[PET-OMat-S (machine-learned potential)] YCdAl [#194]: B0 = 65 GPa
[DFT (PBEsol)] HfSi5N8 [#82]: min. optical phonon freq. at Γ (imag. as negative) = 48.46 cm⁻¹, ⟨ε∞⟩ = 5.313, mean long-wavelength refractive index = 2.305, birefringence Δn (ne − no) = 0.023
[r2SCAN meta-GGA] IrAlO4 [#59]: calculated Eg = 0.00 eV
[HSE06 hybrid DFT] Ca2ZnAsSb [#36]: calculated Eg (direct) = 1.378 eV
[MACE-MPA-0 (machine-learned potential)] NbTaW4CN5 [#6]: min. optical phonon freq. at Γ (imag. as negative) = 89.82 cm⁻¹
[HSEsol] HfTiSe4 [#15] (remark: doubtful: the cells may differ in a second way, such as a distortion that only some of them made, so their differences needn't come from the stated change): calculated Eg = 0.50 eV
[DFT (PBEsol)] Ruddlesden–Popper Sr3V2O7: near-Fermi-level density of states (DOS, window half-width ≈ 0.4 eV) = 0.301 states/eV per atom, DOS spin polarization near EF = 1.96 %, maximum atom-resolved spin moment = 0.044 μB
[DFT (PBEsol)] CrSi2 [Fddd]: G_VRH = 146.9 GPa, VRH-averaged elastic modulus E = 357.6 GPa, Voigt-Reuss-Hill Poisson ratio ν_VRH = 0.217, vL (polycrystal) = 8.866 km/s, vt (polycrystal) = 5.331 km/s, Debye temperature derived from elastic moduli = 775.9 K [lab value: CrSi2 (P6222): shear modulus 147 GPa, Young's modulus 347 GPa, Poisson's ratio 0.16 (single crystal), Debye temperature 793 K (single crystal, from elastic constants, from the single-crystal elastic constants of Nakamura)]